Computed values

Task: estimate the DFT (PBE) result for Al2 Ga1 N4 Sc1 (R-3m) (remark: doubtful: it includes the strain energy of another functional's geometry).
Answer: ΔHf -1.08 eV/atom

Q: What does MACE-MPA-0 (machine-learned potential) give for NiAs-type scandium monotelluride (P6_3/mmc) (-2.4% uniaxial strain along [0001])?
A: The total energy per atom referenced to zero strain is 2.272 meV atom⁻¹ and the uniaxial stress (+ tensile, − compressive) is -1.233 GPa.

Task: estimate the PBEsol+D3 result for Zn3STe2 (I-4m2) (remark: without LO-TO splitting).
Answer: highest-frequency Γ mode without LO–TO splitting 296 1/cm

Task: estimate the PET-OMat-S (machine-learned potential) result for platinous sulfide (PtS) (P4_2/mmc) (-2.25% uniaxial strain along [001]).
Answer: V/N 19.0 Å³ per atom
In experiments on unstrained PtS (P42/mmc), the volume is 18.36 Å³/atom (diffraction).

Task: estimate the DFT (PBEsol) result for metallic silver (Ag) (-0.75% biaxial strain in the (001) plane).
Answer: calculated bandgap energy 0.00 eV
In the lab, unstrained Ag (Fm-3m) shows a band gap of 0 eV (a metal, no gap).

Task: estimate the SevenNet-0 (machine-learned potential) result for Au1 Lu1 Sn1 (P6_3mc).
Answer: V/N 23.4 Å³ per atom
As measured, Au1 Lu1 Sn1 (F-43m) has a volume of 23.58 Å³/atom (diffraction).

Task: estimate the DFT (PBEsol) result for hexagonal InGaO3 (at 9 GPa).
Answer: volume change -4.280 %

Q: What does DFT-LDA give for nickeline (nickel monoarsenide) (P6_3/mmc) (+1% biaxial strain in the (0001) plane)?
A: The V/N is 13.7 Å³ per atom.
As measured, unstrained NiAs (P63/mmc) has a volume of 14.07 Å³/atom (diffraction).

Q: What does DFT-LDA give for rock-salt tantalum(IV) carbide (Fm-3m) (at 7.5 GPa)?
A: The single-crystal elastic constant C44 is 191.2 GPa, the Poisson's ratio from the Hill-averaged bulk and shear moduli is 0.238, the speed of sound (longitudinal, polycrystalline) is 6.914 km s⁻¹, the S-wave velocity of the polycrystalline material is 4.055 km s⁻¹ and the θD from the mean sound velocity is 609.1 K.
As measured, TaC (B1, Fm-3m) at ambient pressure has a C44 of 190 GPa (single crystal, neutron data). As measured, TaC (NaCl type, Fm-3m) at ambient pressure has a Debye temperature of 459 K (298 K, diffraction, X-ray Debye-Waller factors). As measured, TaC (face centered cubic, Fm-3m) at ambient pressure has a Poisson's ratio of 0.24.

Task: estimate the DFT-LDA result for Al1 H1 Si1 Sr1 (P3m1).
Answer: calculated bandgap energy 0.35 eV
As measured, it has a band gap of 0.63 eV (powder, optical absorption).

Q: What does PBE0@PBE give for Ag1 Cl6 Cs2 Y1 (Fm-3m)?
A: The calculated lowest direct band-gap energy E_dir is 6.774 eV.

Task: estimate the GW (G0W0 from PBE) result for aluminium antimonide (AlSb) (at 2 GPa).
Answer: calculated bandgap energy 1.66 eV
In experiments on AlSb (F-43m) at ambient pressure, the band gap is 1.6 eV.